Computed values

Calculations on HfIrSb (P4̄2m) with HSE12s+SOC yield a mean atomic volume of 21.1 Å³/atom. With PET-OMat-S (machine-learned potential), we obtain for Y₂Au₂Pb (P4₂/mnm) a mean atomic volume of 24.4 Å³/atom. Calculations on V₂Co₃Pt (Cmmm) with MACE-MPA-0 (machine-learned potential) yield a mean atomic volume of 12.3 Å³/atom. Experimentally, Cu3SbSe4 (I-42m) has a volume of 22.59 Å³/atom (diffraction). With r2SCAN meta-GGA, we obtain for Cu₃SbSe₄ (Pmm2) a mean atomic volume of 22.9 Å³/atom. With HSE06 hybrid DFT, we obtain for Sr₂Sn₂Se₃S (Cm) a mean atomic volume of 29.1 Å³/atom. As measured, NiGe (Pnma) has a volume of 13.40 Å³/atom (diffraction). With PET-OMat-S (machine-learned potential), we obtain for NiGe (nickel monogermanide) (P2₁3) a mean atomic volume of 13.2 Å³/atom. Calculations on UPdSn (P6₃/mmc) with DFT (PBEsol) yield a mean atomic volume of 19.8 Å³/atom. Calculations on Zr8CuNiGa2 (P422) with PET-OMat-S (machine-learned potential) yield a mean atomic volume of 19.5 Å³/atom.